{"compound": "magnesite (CMgO3)", "method": "GLLB-SC", "calculated band-gap energy [eV]": 8.46}
{"compound": "CNb2Sb", "space_group": "P63/mmc", "system": "using the Nb2CAs cell parameters", "method": "SCAN", "calculated band-gap energy [eV]": 0.00}
{"compound": "ordered Hf0.25Zr0.75Se2", "space_group": "P-4m2", "method": "r²SCAN", "calculated band-gap energy [eV]": 0.72}
{"compound": "TiO2", "space_group": "P42/nmc", "method": "HSE06", "calculated band-gap energy [eV]": 4.06, "experiment": "TiO2 (phase not stated): band gap 3.2 eV"}
{"compound": "magnesium zinc oxide MgZn2O3", "space_group": "Imm2", "method": "HSE06@PBE", "calculated band-gap energy [eV]": 3.14, "experiment": "MgZn2O3 (alloy, P63mc): band gap 3.99 eV (film, optical transmission)"}
{"compound": "lead hafnium oxide PbHfO3", "space_group": "P4mm", "method": "HSE06", "calculated band-gap energy [eV]": 3.28, "experiment": "PbHfO3 (perovskite, Pbam): band gap 3.4 eV (optical measurement)"}
{"compound": "ordered Cd0.25Zn0.75Te", "space_group": "R3m", "method": "r2SCAN0", "calculated band-gap energy [eV]": 2.58}
{"compound": "ordered Si0.125Ge0.875", "space_group": "P3m1", "method": "HSE06", "calculated band-gap energy [eV]": 0.39}
{"compound": "Ba2ZrTiO6", "space_group": "P4/mmm", "system": "+2.4% uniaxial strain along [110], other dimensions held", "method": "PBE", "calculated band-gap energy [eV]": 1.71, "experiment": "unstrained Ba2ZrTiO6 (alloy, Pm-3m): band gap 3.3 eV (diffuse reflectance)"}
{"compound": "Ba2PbHf3O9", "space_group": "P4/mmm", "method": "PBEsol", "calculated band-gap energy [eV]": 3.29}
{"compound": "NaMgNdHg intermetallic", "space_group": "F-43m", "system": "under uniaxial strain of -2% in the [001] direction", "method": "PBEsol", "remark": "not the ground state", "calculated band-gap energy [eV]": 0.00}
{"compound": "cubic SrVO3", "space_group": "Pm-3m", "system": "spins ferromagnetic", "method": "r²SCAN", "calculated band-gap energy [eV]": 0.00}
{"compound": "BiGa3Ge2S8", "space_group": "C222", "system": "using the Ge2BiSb3S8 cell parameters", "method": "PBE", "calculated band-gap energy [eV]": 0.18}
{"compound": "CoGeO3", "space_group": "C2/c", "system": "spin polarisation off", "method": "PBEsol", "calculated band-gap energy [eV]": 0.00}
{"compound": "NaO2STa", "space_group": "P4/mmm", "method": "GW (G0W0 from PBE)", "calculated band-gap energy [eV]": 2.34}
{"compound": "CGe3Si3Sn", "space_group": "Cm", "system": "under biaxial strain of -1.5% in the (001) plane", "method": "PBE", "calculated band-gap energy [eV]": 0.00}
{"compound": "α-N4Si3", "space_group": "P31c", "system": "(0001) in-plane biaxial strain of -3%, no out-of-plane cell relaxation", "method": "HSE06", "calculated band-gap energy [eV]": 6.49, "experiment": "unstrained N4Si3 (P31c): optical gap 5.6 eV (powder, diffuse reflectance edge)"}
{"compound": "LiHgP", "space_group": "F-43m", "system": "+2% biaxial strain in the (111) plane", "method": "HSE06", "remark": "doubtful: the gap is so narrow that the bands may be crossed or inverted", "calculated band-gap energy [eV]": 0.10}
{"compound": "CHf4N3", "space_group": "Cmmm", "system": "using the Ti4CN3 cell parameters", "method": "r²SCAN", "calculated band-gap energy [eV]": 0.00}
{"compound": "C2SiTi", "space_group": "P3m1", "method": "r²SCAN", "calculated band-gap energy [eV]": 1.24}
{"compound": "Cl6K2LiSb", "space_group": "Fm-3m", "method": "HSEsol", "calculated band-gap energy [eV]": 3.67}
{"compound": "YBiGa2O6", "space_group": "R3", "method": "HSE06@PBE", "calculated band-gap energy [eV]": 3.93}
{"compound": "ZnSn2GeO4", "space_group": "Cm", "system": "-2.4% biaxial strain in the (100) plane", "method": "HSE06@PBE", "calculated band-gap energy [eV]": 1.96}
{"compound": "β-GaSe", "space_group": "P63/mmc", "system": "under biaxial strain of -1% in the (0001) plane", "method": "LDA", "calculated band-gap energy [eV]": 0.97, "experiment": "unstrained GaSe (hexagonal, P63/mmc): band gap 2.09 eV"}
{"compound": "InAlZnO4", "space_group": "R3m", "method": "HSE06", "calculated band-gap energy [eV]": 3.45}
{"compound": "ordered SnS1.75Se0.25", "space_group": "P3m1", "method": "PBE+D3(BJ)", "calculated band-gap energy [eV]": 0.56}
{"compound": "ordered MoSe0.5S1.5", "system": "free-standing 2D crystal, +1.2% uniaxial strain along the shortest lattice vector", "method": "GLLB-SC", "calculated band-gap energy [eV]": 2.30}
{"compound": "iridium platinum nickel silicide IrPt2NiSi4", "space_group": "Pm", "system": "under biaxial strain of -3% in the (100) plane", "method": "PBE", "calculated band-gap energy [eV]": 0.00}
{"compound": "tin niobium titanium oxide Sn2NbTiO6", "space_group": "I4mm", "system": "under biaxial strain of +3% in the (001) plane", "method": "LDA", "calculated band-gap energy [eV]": 0.00}
{"compound": "LaYAl2O6", "space_group": "R32", "system": "+2.4% biaxial strain in the (0001) plane", "method": "r²SCAN", "calculated band-gap energy [eV]": 5.06}
{"compound": "FeCoNi2 intermetallic", "space_group": "R-3m", "system": "(0001) in-plane biaxial strain of -1.5%, no out-of-plane cell relaxation", "method": "AM05", "calculated band-gap energy [eV]": 0.00}
{"compound": "magnesium lead aluminum oxide MgPbAl4O8", "space_group": "F-43m", "method": "PBEsol", "calculated band-gap energy [eV]": 1.96}